First-principles data

rev-vdW-DF2 run on GaAl3AsSb3 [Amm2], at 2 GPa finished: volume = 28 Å³/atom
optPBE-vdW run on CoGe2 [Pnnm] finished: volume = 16 Å³/atom
DFT-r2SCAN run on ZrPtIn5 [P4/mmm] finished: volume = 22 Å³/atom
DFT-r2SCAN run on zirconium silicon selenide [P4/nmm] finished: volume = 19 Å³/atom; vs observed: volume = 18.30 Å³/atom (diffraction)
MS2 run on LaYHgZn [F-43m] finished: volume = 26 Å³/atom
DFT-r2SCAN run on CdHg4Se2STe2 [Cm] finished: volume = 31 Å³/atom
r²SCAN+rVV10 run on Fe5NiGa2 [I4/mmm], (100) in-plane biaxial strain of -3% finished: volume = 11 Å³/atom
DFT-PBEsol run on scheelite scandium vanadate, (001) in-plane biaxial strain of -0.75% finished: volume = 10 Å³/atom; vs observed: unstrained ScVO4 (I41/amd): volume = 11.79 Å³/atom (296 K, diffraction)